Computed values

Calculations on AlScY2N4 (Pmmm, no. 47) with MACE-MPA-0+D3(BJ) (machine-learned potential) yield a V/N of 12.4 A^3/atom.

With DFT-HSE06, we obtain for NbNi2Ga (Immm) a V/N of 13.0 A^3/atom.

With DFT-PBEsol, we obtain for ZnCdMg2Se3S (Cm, no. 8) a V/N of 24.8 A^3/atom.

Calculations on ilmenite-type VCuO3 (R-3, no. 148) with MACE-MPA-0 (machine-learned potential) yield a V/N of 10.5 A^3/atom.

In experiments on CoKO2 (P4/nmm), the volume is 14.36 Å³/atom (diffraction). With PET-OMat-S (machine-learned potential), we obtain for CoKO2 (P4/nmm, no. 129) (remark: not the ground state) a V/N of 14.9 A^3/atom.

With optPBE-vdW, we obtain for GaNiY (P-6m2, no. 187) a V/N of 19.0 A^3/atom.

With PET-OMAD-S+D3(BJ) (machine-learned potential), we obtain for Ga2SeS (R3m, no. 160) a V/N of 21.4 A^3/atom.

As measured, unstrained In2S3 (R-3c) has a volume of 21.83 Å³/atom (diffraction). Calculations on indium(III) sulfide (In2S3) (Imm2, no. 44) (+2% axial strain in the [100] direction) with DFT-r2SCAN yield a V/N of 26.9 A^3/atom.

With HISS, we obtain for MgHgSn2As3P (P1) a V/N of 26.8 A^3/atom.

With WC, we obtain for CuIn2PSe2 (I-4m2) (at 8 GPa) a V/N of 22.8 A^3/atom.

With DFT-PBEsol, we obtain for V2TiSi2C5 (P3m1, no. 156) a V/N of 11.1 A^3/atom.

Calculations on RuMo5 (P4/mmm, no. 123) with DFT-PBEsol yield a V/N of 15.1 A^3/atom.

With DFT-HSE06, we obtain for SnCaS2 (P4/mmm, no. 123) a V/N of 23.9 A^3/atom.

With DFT-PBEsol, we obtain for InGaP2 (Pmn21) a V/N of 22.6 A^3/atom.

With DFT-HSE06, we obtain for PdRb2H2 (I4/mmm, no. 139) a V/N of 24.3 A^3/atom.

Calculations on Sn4Te3Se (C2, no. 5) with PET-OMat-S (machine-learned potential) yield a V/N of 32.0 A^3/atom.